Calculated properties

wurtzite indium monoarsenide / LDA / average volume per atom: 27.3 Å3/atom [measured: InAs (F-43m): volume = 27.79 Å³/atom (diffraction)]
NbN [I41md] / PBE (remark: without LO-TO splitting) / highest-frequency Γ mode without LO–TO splitting: 569 cm-1
ordered Sn0.5Si0.5O2 [No. 51] / HSE06@PBE / computed direct gap E_g,dir: 4.244 eV
ordered Si0.5Ge0.5 [No. 51], +2.4% (100) biaxial strain, out-of-plane dimension fixed / Tersoff (force field) / energy difference ΔE with respect to the unstrained lattice: 15.29 meV per atom / mean in-plane stress (negative in compression): 4.552 GPa
WHfIr2O8 [Pmmm] / MACE-MPA-0 (machine-learned potential) / K_0: 222 GPa
Ba2 F2 Ga1 O4 Sc1 [No. 139], +1% equibiaxial strain in (110) / PBEsol (remark: doubtful) / m_h* (harmonic average over directions): 1.060 m₀
SiSn [Fm-3m] / revTPSS (remark: doubtful: it includes the strain energy of another functional's geometry) / enthalpy of formation: 0.25 eV/atom
La4 Ni1 O8 Pd1 [No. 12], P = 3 GPa / PBE (remark: not the ground state) / maximum distance from Ni to its first-shell neighbors: 2.184 Å / volumetric strain: -4.010 %
ordered W0.5Mo0.5Te2 [No. 6], applied [010]–[001] shear of +4.5% / rVV10 / DOS within ~0.4 eV of E_F: 0.332 states/eV per atom / energy difference ΔE with respect to the unstrained lattice: 3.359 meV per atom / stress in shear: 0.835 GPa
As2 Se1 Te2 [No. 160] / PBE+D3(BJ) / wavenumber of the lowest-lying optical phonon at the Brillouin zone centre (negative if imaginary): 30.07 cm-1
ordered Cd0.5Mg0.5Te [No. 156], +1.6% equibiaxial strain in (0001) / GLLB-SC / computed band gap E_g: 2.23 eV
Na3LiBr4 [P-43m] / PW91 / average volume per atom: 33.3 Å3/atom
B1 calcium monosulfide / PBE / average volume per atom: 23.3 Å3/atom [measured: volume = 23.03 Å³/atom (diffraction)]
WSSe [P-3m1], -1.5% biaxial strain in the (0001) plane / PBE+D3(BJ) / perpendicular strain ε_⊥ along the (0001) normal: 0.537 %
ordered Al0.75In0.25N [No. 221], P = 3 GPa / LDA / a-axis length: 4.207 Å / mass per unit volume: 5.614 g/cm^3 / nearest-neighbor distance averaged over all atoms: 2.104 Å / shortest Al–neighbor distance in the first coordination shell: 2.104 Å / maximum distance from Al to its first-shell neighbors: 2.104 Å / volumetric strain: -1.168 %
Ba2 Co1 O6 Ru1 [No. 156] / r2SCAN / magnetic moment per atom: 0.56 μB/atom
SnGeO4 [Cmmm], +2% biaxial strain in the (001) plane / LDA / wavenumber of the lowest-lying optical phonon at the Brillouin zone centre (negative if imaginary): 118.9 cm-1
In2AuGaP4 [Pmm2] / PET-MAD-S 1.6 (machine-learned potential) / wavenumber of the lowest-lying optical phonon at the Brillouin zone centre (negative if imaginary): 59.03 cm-1
ScAlO3 (scandium orthoaluminate) [No. 148], P = 4.5 GPa / PBEsol / a-axis length: 5.006 Å / unit-cell edge length c: 13.58 Å / mass per unit volume: 4.055 g/cm^3 / nearest-neighbor distance averaged over all atoms: 1.908 Å / mean distance between the scandium site and the 3 closest atoms: 2.016 Å [measured: ScAlO3 (perovskite, Pnma) at ambient pressure: density = 4.28 g/cm³]
K3P (tripotassium phosphide) [No. 194] / PBE0 / computed band gap E_g: 1.48 eV
Zr2TaNbSi4 [P2/m], +2% biaxial strain in the (100) plane / PBEsol / computed band gap E_g: 0.00 eV
matlockite-type SrFCl [P4/nmm], +2.4% biaxial strain in the (001) plane, other dimensions held / revPBE / m_e*: 0.59 m₀
Al1 K1 O6 Ru2 [No. 44], +1% (001) biaxial strain, out-of-plane dimension fixed / r2SCAN / nearest-neighbor distance averaged over all atoms: 1.921 Å / shortest K–neighbor distance in the first coordination shell: 2.313 Å / maximum distance from K to its first-shell neighbors: 2.575 Å
Ag6 Mg1 O4 [No. 186] / PBEsol (remark: doubtful) / DOS within ~0.4 eV of E_F: 0.197 states/eV per atom